With r2SCAN+rVV10, we obtain for Tm<sub>4</sub>OsTe<sub>3</sub> (space group I4/mmm) a mean atomic volume of 27.7 A^3/atom.
With r2SCAN, we obtain for MgGeP<sub>2</sub> (space group Pna2<sub>1</sub>) a mean atomic volume of 22.1 A^3/atom.
With r2SCAN+rVV10, we obtain for InOF (space group Pmmn) a mean atomic volume of 12.7 A^3/atom. When InOF (Fddd) is measured, the volume is 12.48 Å³/atom (diffraction).
Calculations on ScMn3Si (space group C2/m) with r2SCAN yield a mean atomic volume of 15.0 A^3/atom.
Calculations on Cs<sub>2</sub>SrCdI<sub>6</sub> (space group P-3m1) with r2SCAN+rVV10 yield a mean atomic volume of 45.2 A^3/atom.
With r2SCAN, we obtain for TaF (space group Pm-3m) a mean atomic volume of 14.2 A^3/atom.
With r2SCANh, we obtain for HfTaN3 (space group Pnma) a mean atomic volume of 10.4 A^3/atom.
With r2SCAN, we obtain for LaGaO<sub>2</sub> (space group P2<sub>1</sub>) a mean atomic volume of 17.0 A^3/atom.
With r2SCAN+rVV10, we obtain for FeCo2Sn3As4 (space group C2/c) (no spin) a mean atomic volume of 17.7 A^3/atom.
With r2SCAN+rVV10, we obtain for CaY<sub>2</sub>Po<sub>4</sub> (space group P2/m) a mean atomic volume of 36.4 A^3/atom.
With r2SCAN, we obtain for LiV3Rh4Sb4 (space group P-43m) a mean atomic volume of 18.3 A^3/atom.
Calculations on Ca<sub>2</sub>Nd<sub>2</sub>Sb<sub>2</sub>O (space group I4/mmm) with r2SCAN yield a mean atomic volume of 27.6 A^3/atom.
Calculations on NbO2 (space group P-1) with r2SCANh yield a mean atomic volume of 14.4 A^3/atom. In the lab, NbO2 (I41/a) shows a volume of 11.72 Å³/atom (diffraction).
Calculations on PbTiTeO<sub>6</sub> (space group P-31c) with r2SCANh yield a mean atomic volume of 14.0 A^3/atom.
With r2SCAN+U, we obtain for ZrV<sub>3</sub>O<sub>9</sub> (space group Cc) a mean atomic volume of 17.0 A^3/atom.
With r2SCAN, we obtain for VGaSi<sub>2</sub> (space group P4/nmm) a mean atomic volume of 13.6 A^3/atom.
Calculations on RuWO<sub>4</sub>N (space group P-1) with r2SCAN+rVV10 yield a mean atomic volume of 11.0 A^3/atom.
Calculations on SrGaS<sub>3</sub> (space group C2) with r2SCAN yield a mean atomic volume of 23.9 A^3/atom.
Calculations on Ti<sub>3</sub>Ta<sub>2</sub>N<sub>4</sub> (space group C2) with r2SCAN yield a mean atomic volume of 10.8 A^3/atom.
With r2SCAN+rVV10, we obtain for Cd2Zn5Fe2S10 (space group Pma2) a mean atomic volume of 20.8 A^3/atom.
Calculations on NaFe<sub>5</sub>O<sub>8</sub> (space group Cm) with r2SCAN+U yield a mean atomic volume of 11.1 A^3/atom.
With r2SCAN, we obtain for TiTaFe4SnGe (space group P4/mmm) a mean atomic volume of 13.6 A^3/atom.
Calculations on CuNiHfO<sub>4</sub> (space group P2/c) with r2SCAN+U yield a mean atomic volume of 10.8 A^3/atom.
Calculations on Cu<sub>4</sub>Co<sub>2</sub>O<sub>5</sub> (space group Pc) with r2SCAN+U yield a mean atomic volume of 13.6 A^3/atom.